First-principles data

compound & space group & case & method & remark & highest optical phonon frequency at Γ [cm⁻¹] & observed \\
\hline
MgSiO₃ & Imm2, No. 44 & - & SevenNet-0 (machine-learned potential) & without LO-TO splitting & 864 & MgSiO3 (R-3): highest zone-centre phonon = 802 cm⁻¹ (powder, 293 K, Raman spectroscopy) \\
ordered MgSe₀.₅Te₀.₅ & Pmn2₁, No. 31 & - & SevenNet-0 (machine-learned potential) & without LO-TO splitting & 260 & - \\
Li6O2ClBr & P4/mmm & +2% biaxial strain in the (001) plane, other dimensions held & r²SCAN & without LO-TO splitting & 565 & - \\
LuTlPI & R3m, No. 160 & - & PET-OMat-S+D3(BJ) (machine-learned potential) & without LO-TO splitting & 262 & - \\